Simulation summary

According to r2SCAN meta-GGA, Ca3Sc2Zr3O12 (space group Ia-3d) has a theoretical least direct gap of 4.93 eV.

According to HSE06 hybrid DFT, Hg2IF3 (space group Cm) has a theoretical least direct gap of 1.75 eV.

According to HSE06 hybrid DFT, Al2TeO6 (space group P-31m) has a theoretical least direct gap of 3.60 eV.

At the HSE06 hybrid DFT level, FeTiS (space group F-43m) shows a theoretical least direct gap of 2.82 eV and a density of 5.91 g/cm³.

According to r2SCAN meta-GGA, ordered Mg3.5Hg0.5Ta2O9 (space group P3) has a theoretical least direct gap of 3.72 eV.

According to HSE06+D3, ordered W0.5Mo0.5S2 (space group P-6m2) has a theoretical least direct gap of 2.11 eV, a theoretical band gap with spin-orbit coupling of 1.67 eV, a density of 6.19 g/cm³ and an energy above competing phases of 43 meV/atom. Experimentally, W0.5Mo0.5S2 (alloy, P63/mmc) has a smallest direct gap of 1.85 eV (photoluminescence) and a band gap of 1.4 eV (photoluminescence at ambient conditions).

According to HSE06 hybrid DFT, Y3BiO4Cl4 (space group Pmm2) has a theoretical least direct gap of 5.38 eV.

At the HSE06 hybrid DFT level, BaHgAsH (space group P3m1) shows a theoretical least direct gap of 0.55 eV, a density of 7.40 g/cm³ and an energy above competing phases of 5 meV/atom.